{"compound": "tetragonal Cd2Mg2CsAs3", "space_group": "P-4m2", "method": "PET-MAD-S 1.6+D3(BJ) (machine-learned potential)", "shear modulus (Hill average) [GPa]": 22.00, "Young's modulus (Hill average) [GPa]": 53.82, "elastic constant C11 [GPa]": 81.51, "elastic constant C12 [GPa]": 14.84, "elastic constant C13 [GPa]": 15.39, "elastic constant C33 [GPa]": 46.76}
{"compound": "tetragonal Zn2RhY3", "space_group": "P4/mmm", "method": "MACE-MPA-0 (machine-learned potential)", "shear modulus (Hill average) [GPa]": 32.51, "Young's modulus (Hill average) [GPa]": 84.29, "elastic constant C11 [GPa]": 112.1, "elastic constant C12 [GPa]": 55.56, "elastic constant C13 [GPa]": 49.92, "elastic constant C33 [GPa]": 91.22}
{"compound": "TaAs", "space_group": "Fm-3m", "method": "PET-OMAD-S (machine-learned potential)", "shear modulus (Hill average) [GPa]": 38.45, "Young's modulus (Hill average) [GPa]": 107.0, "elastic constant C11 [GPa]": 332.6, "elastic constant C12 [GPa]": 80.67, "elastic constant C44 [GPa]": 12.25, "Poisson's ratio (Hill average)": 0.392}
{"compound": "fluorite-type SnO2", "space_group": "Fm-3m", "method": "PET-OMat-S (machine-learned potential)", "shear modulus (Hill average) [GPa]": 44.00, "Young's modulus (Hill average) [GPa]": 121.8, "elastic constant C11 [GPa]": 433.6, "elastic constant C12 [GPa]": 45.90, "elastic constant C44 [GPa]": 4.67, "Poisson's ratio (Hill average)": 0.384, "measured": "SnO2 (P42/mnm): shear modulus = 98 GPa (polycrystal, ultrasonic), Young's modulus = 263 GPa (298 K), Poisson's ratio = 0.29 (single crystal, Voigt-Reuss-Hill average of ultrasonic elastic constants)"}
{"compound": "trigonal NiLiO6I", "space_group": "P312", "method": "DFT (PBEsol)", "shear modulus (Hill average) [GPa]": 34.11, "Young's modulus (Hill average) [GPa]": 88.48, "elastic constant C11 [GPa]": 239.2, "elastic constant C12 [GPa]": 86.86, "elastic constant C13 [GPa]": 16.53}
{"compound": "tetragonal Cd2CuV", "space_group": "P4/mmm", "method": "PET-OMat-S (machine-learned potential)", "remark": "not the ground state", "shear modulus (Hill average) [GPa]": 32.38, "Young's modulus (Hill average) [GPa]": 84.98, "elastic constant C11 [GPa]": 102.5, "elastic constant C12 [GPa]": 60.91, "elastic constant C13 [GPa]": 63.28, "elastic constant C33 [GPa]": 99.60}
{"compound": "monoclinic AlRhCa2O6", "space_group": "C2/m", "method": "SevenNet-0 (machine-learned potential)", "shear modulus (Hill average) [GPa]": 38.26, "Young's modulus (Hill average) [GPa]": 106.3, "Poisson's ratio (Hill average)": 0.389, "longitudinal speed of sound in a polycrystal [km/s]": 6.801, "transverse speed of sound in a polycrystal [km/s]": 2.897, "elastic Debye temperature [K]": 436.4}
{"compound": "U3Si", "space_group": "I4/mmm", "system": "started as Fmmm", "method": "PET-OMat-S (machine-learned potential)", "shear modulus (Hill average) [GPa]": 93.85, "Young's modulus (Hill average) [GPa]": 227.1, "elastic constant C11 [GPa]": 294.6, "elastic constant C12 [GPa]": 30.57, "elastic constant C13 [GPa]": 69.64, "elastic constant C33 [GPa]": 244.2, "measured": "U3Si (I4/mcm): Young's modulus = 189.27 GPa (293 K)"}